| compound | symmetry | case | functional | remark | result | measured |
|---|---|---|---|---|---|---|
| wurtzite Si₀.₅Ge₀.₅ | - | +3.6% (0001) biaxial strain, out-of-plane dimension fixed | r²SCAN | - | lowest optical phonon at the zone centre (negative if imaginary) 74.48 cm⁻¹ | - |
| RhAl2 | P4/mmm | - | PBEsol | - | lowest optical phonon at the zone centre (negative if imaginary) 182.3 cm⁻¹ | - |
| ordered W₀.₅Mo₀.₅S₂ | P3̄m1, #164 | +1% equibiaxial strain in (0001) | PBE+D3(BJ) | - | lowest optical phonon at the zone centre (negative if imaginary) 21.51 cm⁻¹; mean electronic relative permittivity 12.33; long-wavelength refractive index (mean over directions) 3.511 | - |
| PbTiO₃ | Amm2, #38 | - | PBEsol | - | lowest optical phonon at the zone centre (negative if imaginary) 54.15 cm⁻¹; mean electronic relative permittivity 7.540; long-wavelength refractive index (mean over directions) 2.746 | PbTiO3 (P4mm): electronic permittivity 6.25, refractive index 2.668 (ceramic, at 633 nm) |
| TiSiC₂ | P3m1, #156 | -0.8% equibiaxial strain in (112̄0) | MACE-MPA-0 (machine-learned potential) | - | lowest optical phonon at the zone centre (negative if imaginary) 189.4 cm⁻¹ | - |
| Ga₃PAs₂ | Imm2, #44 | - | SevenNet-l3i5 (machine-learned potential) | - | lowest optical phonon at the zone centre (negative if imaginary) 82.57 cm⁻¹ | - |
| L12 Pt₃Zn | Pm3̄m, #221 | with the lattice vectors of Pt₃Ag | PET-OMAD-S (machine-learned potential) | - | lowest optical phonon at the zone centre (negative if imaginary) 100.2 cm⁻¹ | - |
| LaLuAl₂O₆ | I4̄2m, #121 | - | SevenNet-0+D3(BJ) (machine-learned potential) | - | lowest optical phonon at the zone centre (negative if imaginary) -134.1 cm⁻¹ | - |
| Mg₅Zn₂O₇ | C2/m, #12 | - | r²SCAN | - | lowest optical phonon at the zone centre (negative if imaginary) 163.9 cm⁻¹; mean electronic relative permittivity 3.433; long-wavelength refractive index (mean over directions) 1.853 | - |
| fluorite-type Al2Cu | Fm-3m | -1.5% biaxial strain in the (001) plane | PET-OMat-S (machine-learned potential) | - | lowest optical phonon at the zone centre (negative if imaginary) 257.7 cm⁻¹ | - |
| ordered FeS₀.₅Se₀.₅ | P4mm, #99 | - | LDA | doubtful | lowest optical phonon at the zone centre (negative if imaginary) 191.7 cm⁻¹ | - |
| KH₂PO₃S | Cm, #8 | +2% equibiaxial strain in (100) | PBEsol | - | lowest optical phonon at the zone centre (negative if imaginary) 75.21 cm⁻¹; mean electronic relative permittivity 2.758; long-wavelength refractive index (mean over directions) 1.661 | - |
| alpha-GaPO₄ | - | - | LDA | - | lowest optical phonon at the zone centre (negative if imaginary) 48.95 cm⁻¹; mean electronic relative permittivity 2.781; long-wavelength refractive index (mean over directions) 1.668; birefringence (extraordinary less ordinary index) 0.020 | electronic permittivity 2.57 (optical), refractive index 1.603 (quartz type, at 589 nm) |
| TaS4 | P4/mcc | - | PBE | - | lowest optical phonon at the zone centre (negative if imaginary) 124.7 cm⁻¹ | - |
| La₂YAl₃O₉ | Cmmm, #65 | - | SevenNet-0 (machine-learned potential) | - | lowest optical phonon at the zone centre (negative if imaginary) -102.8 cm⁻¹ | - |
| Ba3Hf3Al2C2 | P-4m2 | - | SevenNet-l3i5 (machine-learned potential) | doubtful: it relaxed to a cell whose proportions differ from the given one's by over 8% | lowest optical phonon at the zone centre (negative if imaginary) -209.7 cm⁻¹ | - |